DFT results

compound & symmetry & system & method & remark & result & expt. \\
\hline
β1-AlCu$_{3}$ & Fm$\bar{3}$m, no. 225 & ε$_{biax}$ = +0.75% in the (110) plane & SCAN+rVV10 & - & density of states within about 0.2 eV of the Fermi energy 0.253 states/eV per atom; average Fermi velocity 12.24 10⁵ m/s; energy relative to the unstrained structure 0.327 meV per atom; average in-plane stress (tensile positive) 2.103 GPa & - \\
GaCu$_{2}$Mn & Fm$\bar{3}$m, no. 225 & initially I4/mmm & DFT (PBEsol) & - & density of states within about 0.2 eV of the Fermi energy 0.328 states/eV per atom; average Fermi velocity 7.458 10⁵ m/s; spin polarization ratio near the Fermi energy 1.38 %; G$_{VRH}$ 34.85 GPa; Young's modulus E in the Hill approximation 96.56 GPa; single-crystal elastic constant C11 144.3 GPa & - \\
Pt$_{3}$Ni$_{4}$ & Imm2, no. 44 & in the unit cell of Rh$_{4}$Pt$_{3}$ & DFT (PBEsol) & - & density of states within about 0.2 eV of the Fermi energy 1.704 states/eV per atom; spin polarization ratio near the Fermi energy -70.42 %; largest on-site spin moment 0.795 Bohr magnetons & - \\
Nb4W5Co & P4/mmm & - & DFT (PBEsol) & - & density of states within about 0.2 eV of the Fermi energy 0.727 states/eV per atom; spin polarization ratio near the Fermi energy -6.05 %; largest on-site spin moment 0.992 Bohr magnetons & - \\
InSn$_{2}$N & R3m, no. 160 & - & DFT (r2SCAN) & - & density of states within about 0.2 eV of the Fermi energy 0.339 states/eV per atom; average Fermi velocity 8.746 10⁵ m/s & - \\
Ni$_{2}$Ti$_{4}$Si$_{3}$Ge & Amm2, no. 38 & - & N12 & - & density of states within about 0.2 eV of the Fermi energy 0.575 states/eV per atom & - \\
PbPd$_{2}$ & P6$_{3}$/mmc, no. 194 & - & DFT (PBEsol) & - & density of states within about 0.2 eV of the Fermi energy 0.478 states/eV per atom & - \\
SnZn$_{2}$PbS$_{4}$ & Pmmm, no. 47 & in the unit cell of PbCd$_{2}$SnS$_{4}$ & DFT (r2SCAN) & - & density of states within about 0.2 eV of the Fermi energy 0.194 states/eV per atom & - \\
Hf2Pd3Ag & P4mm & - & DFT-LDA & - & density of states within about 0.2 eV of the Fermi energy 0.366 states/eV per atom & - \\
CoErC & P4$_{2}$/mmc, no. 131 & -0.8% uniaxial deformation along [100] & hybrid DFT (HSE06) & - & density of states within about 0.2 eV of the Fermi energy 0.208 states/eV per atom; spin polarization ratio near the Fermi energy 23.08 %; largest on-site spin moment 2.971 Bohr magnetons & - \\
Ni$_{3}$Cu$_{3}$Mo$_{2}$ & P$\bar{6}$m2, no. 187 & [0001], [11$\bar{2}$0] shear strain component = +3.6% & DFT (PBEsol) & - & density of states within about 0.2 eV of the Fermi energy 1.301 states/eV per atom; energy relative to the unstrained structure 3.667 meV per atom; shear stress τ 2.675 GPa & - \\
Zr$_{4}$N$_{3}$ & R3m, no. 160 & ε$_{biax}$ = +0.8% in the (0001) plane & DFT (r2SCAN) & doubtful: the average over energy may be far from the value at the Fermi level itself, and can even change the other way & density of states within about 0.2 eV of the Fermi energy 0.661 states/eV per atom & - \\
NbSe & P4/nmm, no. 129 & - & hybrid DFT (HSE06) & - & density of states within about 0.2 eV of the Fermi energy 0.619 states/eV per atom & - \\
Pb2CoWO6 & Fm-3m & - & TPSS & - & density of states within about 0.2 eV of the Fermi energy 0.458 states/eV per atom; spin polarization ratio near the Fermi energy -99.96 %; largest on-site spin moment 2.632 Bohr magnetons & - \\
GeGa$_{2}$Te$_{4}$ & R$\bar{3}$m, no. 166 & - & rev-vdW-DF2 & - & density of states within about 0.2 eV of the Fermi energy 0.411 states/eV per atom & - \\
PbSiAs$_{2}$ & I$\bar{4}$2d, no. 122 & in the unit cell of CdSiAs$_{2}$ & DFT (r2SCAN) & - & density of states within about 0.2 eV of the Fermi energy 0.208 states/eV per atom & - \\
SbSO & I4/mmm, no. 139 & at p = 2 GPa & DFT (r2SCAN) & - & density of states within about 0.2 eV of the Fermi energy 0.069 states/eV per atom & - \\
NiCo$_{3}$Fe$_{3}$Mn & P4mm, no. 99 & - & DFT (PBEsol) & - & density of states within about 0.2 eV of the Fermi energy 0.861 states/eV per atom; spin polarization ratio near the Fermi energy -62.27 %; largest on-site spin moment 3.198 Bohr magnetons & - \\
FeRuBi$_{2}$O$_{6}$ & P4/mmm, no. 123 & at p = 5 GPa & DFT (r2SCAN) & - & density of states within about 0.2 eV of the Fermi energy 0.230 states/eV per atom; spin polarization ratio near the Fermi energy -64.62 %; largest on-site spin moment 3.989 Bohr magnetons & - \\
A15 PtNb$_{3}$ & Pm$\bar{3}$n, no. 223 & ε$_{biax}$ = -1% in the (110) plane & DFT (PBEsol) & - & density of states within about 0.2 eV of the Fermi energy 1.238 states/eV per atom; energy relative to the unstrained structure 3.561 meV per atom; average in-plane stress (tensile positive) -3.534 GPa & - \\
SnPd$_{6}$Hf & P4/mmm, no. 123 & - & DFT-LDA & - & density of states within about 0.2 eV of the Fermi energy 0.182 states/eV per atom & - \\
Ir$_{3}$Ti$_{5}$ & Im$\bar{3}$m, no. 229 & - & vdW-DF & - & density of states within about 0.2 eV of the Fermi energy 0.964 states/eV per atom & - \\
ordered FeIn$_{0.2}$Al$_{0.8}$ & P4/mmm, no. 123 & - & BLYP & - & density of states within about 0.2 eV of the Fermi energy 1.142 states/eV per atom; spin polarization ratio near the Fermi energy -58.36 %; largest on-site spin moment 1.872 Bohr magnetons & - \\
Mn$_{3}$Si & Pm$\bar{3}$n, no. 223 & FM spin arrangement & MS-B86bl & - & density of states within about 0.2 eV of the Fermi energy 1.209 states/eV per atom; spin polarization ratio near the Fermi energy 42.65 %; largest on-site spin moment 0.746 Bohr magnetons & Mn3Si (DO3, Fm-3m): ordered moment = 0.19 μB (for Mn, A,C site) \\
Pb4HgSe2Te3 & I4mm & - & DFT-LDA & - & density of states within about 0.2 eV of the Fermi energy 0.427 states/eV per atom & - \\
CuCaBr$_{6}$ & R$\bar{3}$, no. 148 & - & GAM & - & density of states within about 0.2 eV of the Fermi energy 1.178 states/eV per atom & - \\
ZrTaNb6 & Amm2 & - & HISS & - & density of states within about 0.2 eV of the Fermi energy 0.986 states/eV per atom & - \\
Y2CoRu2 & Immm & - & DFT (PBEsol) & - & density of states within about 0.2 eV of the Fermi energy 0.781 states/eV per atom; spin polarization ratio near the Fermi energy -20.51 %; G$_{VRH}$ 39.55 GPa; Young's modulus E in the Hill approximation 107.7 GPa; largest on-site spin moment 1.030 Bohr magnetons; VRH Poisson's ratio 0.361 & - \\
AlB2-type CrB$_{2}$ & - & ε$_{biax}$ = -1% in the (0001) plane & DFT (PBEsol) & - & density of states within about 0.2 eV of the Fermi energy 0.760 states/eV per atom; average Fermi velocity 2.839 10⁵ m/s; spin polarization ratio near the Fermi energy 51.16 %; largest on-site spin moment 0.707 Bohr magnetons; energy relative to the unstrained structure 1.736 meV per atom; average in-plane stress (tensile positive) -5.190 GPa & unstrained CrB2 (hexagonal C32 (AlB2-type), P6/mmm): ordered moment = 0.5 μB (single crystal, for Cr, neutron scattering) \\
Ti5RuFe4 & P4/mmm & +2.4% uniaxial strain along [110], other dimensions held & DFT-LDA & - & density of states within about 0.2 eV of the Fermi energy 0.388 states/eV per atom & - \\
quaternary Heusler CoFeCrGe & - & ε$_{biax}$ = -0.8% in the (001) plane & r2SCAN+rVV10 & - & density of states within about 0.2 eV of the Fermi energy 0.514 states/eV per atom; average Fermi velocity 1.858 10⁵ m/s; spin polarization ratio near the Fermi energy 93.68 %; largest on-site spin moment 2.003 Bohr magnetons; orbital magnetic moment of the most magnetic element -0.012 Bohr magnetons; energy relative to the unstrained structure 0.668 meV per atom & - \\
Rb2IrCl2Br4 & I4/mmm & on the lattice of Cs2IrCl2Br4 & MS-PBEl & - & density of states within about 0.2 eV of the Fermi energy 0.750 states/eV per atom; spin polarization ratio near the Fermi energy -87.08 %; largest on-site spin moment 0.624 Bohr magnetons & - \\